xifengite (Fe5Si3): theory against experiment

Young's modulus: calculated: DFT (r2SCAN) 199 GPa | measured: 225 GPa (polycrystal, 273 K, flexural resonance)
Band gap: calculated: vdW-DF-C09 0.00 eV; DFT (LDA) 0.00 eV; PW91 0.00 eV; RPBE 0.00 eV; r2SCAN+rVV10 0.00 eV; DFT-PBEsol 0.00 eV; DFT (r2SCAN) 0.00 eV; DFT-PBE 0.00 eV | measured: 0 eV (metallic, no gap)
Lattice constant a: calculated: DFT-PBEsol 6.612 Å; DFT (r2SCAN) 6.707 Å; DFT-PBE 6.7 Å | measured: 6.73 Å (D8_8); 6.755 Å (Mn5Si3 type); 6.75 Å (η, hP16)